DFT results

C6H3KN2O4 in Cc, no. 9 was studied in r²SCAN+rVV10, where its volume equals 11.1 Å³/atom. When it is measured, the volume is 11.72 Å³/atom (293 K, diffraction).
Within r²SCAN+rVV10, AgUBr6 in P-31m is found to have a volume of 32.7 Å³/atom.
Within DFT (r2SCAN), Zr4HfMg in P2_1/m, no. 11 is found to have a volume of 23.1 Å³/atom.
TlLuBeS3 in Cmcm was studied in DFT (r2SCAN), where its volume equals 23.0 Å³/atom.
NbLiRb2S4 in Fddd, no. 70 was studied in r²SCAN+rVV10, where its volume equals 28.5 Å³/atom. Experimentally, NbLiRb2S4 (P-1) has a volume of 27.91 Å³/atom (diffraction).
Within DFT (r2SCAN), Rb2HgZnF6 in Fm-3m is found to have a volume of 16.0 Å³/atom.
Au6Ba5 in Cmmm, no. 65 was studied in DFT (r2SCAN), where its volume equals 32.5 Å³/atom.
ZnRu5W2B2 in P4/mbm, no. 127 was studied in DFT (r2SCAN), where its volume equals 12.3 Å³/atom.